Simulation summary

1. In2SeS (R3m), -0.75% uniaxial strain along [0001]: PET-OMat-S+D3(BJ) (machine-learned potential) softest optical mode frequency at q = 0 (negative if unstable) 46.13 cm-1
2. InScSTe2, sheet: HSEsol (remark: doubtful) ionization potential 5.4 eV
3. TaVFe (No. 38): DFT-PBE formation energy from the elements -0.2 eV per atom
4. TiNbO4 (No. 4): DFT-PBEsol mass density 5.606 g/cm³, average nearest-neighbor distance ⟨dNN⟩ 1.993 Å, cell length a 4.912 Å, unit-cell edge length b 4.926 Å, cell length c 5.130 Å, β (conventional cell) 102.2 degrees
5. HfGeO4 (hafnium germanate) (No. 59): DFT-PBEsol (remark: without LO-TO splitting) maximum zone-center phonon frequency (no LO-TO splitting) 772 cm-1
6. Hf7ZrC8 (No. 12), P = 5 GPa: optB86b-vdW theoretical band gap 0.0 eV
7. Ag2CuAl (No. 25): DFT-PBEsol V/N 15 Å³/atom
8. MgAl2As2 (No. 166): DFT-PBE (remark: without LO-TO splitting) maximum zone-center phonon frequency (no LO-TO splitting) 410 cm-1
9. PbCaTi2O6 (No. 123): DFT-HSE06 theoretical smallest direct gap 3.451 eV
10. W3S5Te, atomically thin sheet: DFT-r2SCAN theoretical smallest direct gap 1.967 eV
11. Ti3V2CN4 (R3m), +3.6% shear strain between [0001] and [1-100]: GFN1-xTB (tight binding) E_strain 3.606 meV atom⁻¹, σ_shear 3.759 GPa
12. MoSeTe (No. 187), under biaxial strain of -2.25% in the (0001) plane: PBE+D3(BJ) theoretical band gap 0.3 eV
13. Ta2MoN3 (No. 174): MACE-MPA-0 (machine-learned potential) single-crystal elastic constant C44 83.37 GPa, Poisson's ratio (Hill) 0.391, polycrystalline longitudinal elastic wave velocity vl 5.507 km/s, transverse elastic wave velocity in the polycrystal 2.329 km/s, elastic Debye temperature θD 353.0 K
14. BAl2N3 (P3m1): MACE-MPA-0 (machine-learned potential) bulk modulus K 218 GPa
15. W2N (R-3m): DFT-PBE formation energy from the elements -0.1 eV per atom [experiment: W2N (Fm-3m): formation enthalpy = -17 kcal/mol (298 K)]
16. As (Pm-3m): PET-OMat-S (machine-learned potential) V/N 20 Å³/atom [experiment: As (R-3m): volume = 21.52 Å³/atom (299 K, diffraction)]
17. zinc-blende TiC (F-43m): SevenNet-0 (machine-learned potential) bulk modulus K 165 GPa [experiment: TiC (rock-salt, Fm-3m): bulk modulus = 242 GPa]
18. HfZr5Au2Ag (Fmm2), +1.5% biaxial strain in the (001) plane: DFT-r2SCAN average DOS within approximately ±0.2 eV of the Fermi level 0.481 states/eV per atom, E_strain 3.157 meV atom⁻¹, avg. in-plane stress (+ = tension) 1.673 GPa
19. PtSe2 (platinum diselenide), atomically thin sheet: GFN1-xTB (tight binding) softest optical mode frequency at q = 0 (negative if unstable) 145.3 cm-1
20. SnSi5C4Ge2 (P3m1), -1.5% uniaxial strain along [1-100], other dimensions held: DFT-PBE theoretical band gap 0.0 eV
21. Mg2ZnO3 (No. 164), under biaxial strain of +2.4% in the (0001) plane: DFT-r2SCAN V/N 10 Å³/atom
22. γ-lithium arsenate: DFT (LDA) formation energy from the elements -2.1 eV per atom [experiment: Li3AsO4 (Pmn21): formation enthalpy = -1702 kJ/mol (298 K, Barin's thermochemical tables)]
23. chalcopyrite copper gallium diselenide (No. 122), P = 6 GPa: WC theoretical band gap 0.4 eV [experiment: CuGaSe2 (I-42d) at ambient pressure: band gap = 1.6 eV]
24. AlB5N6 (No. 8), under biaxial strain of +1.6% in the (001) plane: DFT (LDA) (remark: doubtful) hole effective mass (harmonic mean over directions) 1.143 m0